| formula | space group | system | theory | remark | result | expt. |
|---|---|---|---|---|---|---|
| Y4BNS2 | P2/m | - | r²SCAN | - | density of states within about 0.2 eV of the Fermi level 0.170 states/eV per atom | - |
| TiCr2 | Fd-3m | - | MS2 | - | density of states within about 0.2 eV of the Fermi level 0.520 states/eV per atom | - |
| Rh3CuTi4 | P4/mmm | - | SCAN | - | density of states within about 0.2 eV of the Fermi level 1.004 states/eV per atom | - |
| La2Zn2Al4SiGe | Amm2 | - | HSE | - | density of states within about 0.2 eV of the Fermi level 0.441 states/eV per atom | - |
| CaZnGa3 | I-4m2 | - | GGA-PBEsol | - | density of states within about 0.2 eV of the Fermi level 0.199 states/eV per atom; shear modulus (Hill average) 39.11 GPa; Young's modulus (Hill average) 97.37 GPa; elastic constant C11 103.4 GPa; elastic constant C12 38.66 GPa; elastic constant C13 36.66 GPa | - |
| LuWO4 | Cmmm | - | AM05+U+SOC | doubtful: a missing or small moment may come from starting with too little spin, or none | density of states within about 0.2 eV of the Fermi level 0.487 states/eV per atom | - |
| Sc3C | R-3c | - | AM05 | - | density of states within about 0.2 eV of the Fermi level 1.420 states/eV per atom | - |
| Hf3ZrCN3 | I4mm | on the lattice of Hf3TiCN3 | DFT-LDA | - | density of states within about 0.2 eV of the Fermi level 0.258 states/eV per atom | - |
| HfLi3CuZn | R3m | - | HSE | - | density of states within about 0.2 eV of the Fermi level 0.165 states/eV per atom | - |
| RhCu8 | I4/mmm | - | GGA-PBEsol | - | density of states within about 0.2 eV of the Fermi level 0.448 states/eV per atom | - |
| PtNi | R-3m | on the lattice of CuNi | DFT-LDA | - | density of states within about 0.2 eV of the Fermi level 1.546 states/eV per atom; mean Fermi velocity 3.542 10⁵ m/s; spin polarisation near the Fermi level -24.08 %; largest spin moment on one atom 0.335 μB | unstrained Ni0.5Pt0.5 (alloy, Fm-3m): ordered moment = 0.28 μB (for Ni, magnetic diffuse neutron scattering) |
| Mg4RhPd2Au | R-3m | +2% uniaxial strain along [0001] | r²SCAN+SOC | - | density of states within about 0.2 eV of the Fermi level 0.402 states/eV per atom; energy relative to the unstrained cell 3.059 meV/atom; uniaxial stress, positive in tension 3.064 GPa | - |
| Au2SnSTe2 | P3m1 | - | GGA-PBEsol | - | density of states within about 0.2 eV of the Fermi level 0.511 states/eV per atom | - |
| TiPt2Ge3 | Pm | - | MS-PBEl | - | density of states within about 0.2 eV of the Fermi level 0.506 states/eV per atom | - |
| Hf2CS MAX phase | - | - | HSE | - | density of states within about 0.2 eV of the Fermi level 0.157 states/eV per atom | - |
| Pt3Cd | P4/mmm | - | r²SCAN | - | density of states within about 0.2 eV of the Fermi level 1.074 states/eV per atom; mean Fermi velocity 3.692 10⁵ m/s; Drude plasma energy (mean over directions) 6.221 eV; Drude plasma energy (in the basal plane) 7.075 eV; Drude plasma energy (along c) 3.997 eV; resistivity times mean free path, ρλ (mean over directions) 7.616 10⁻¹⁶ Ω m² | - |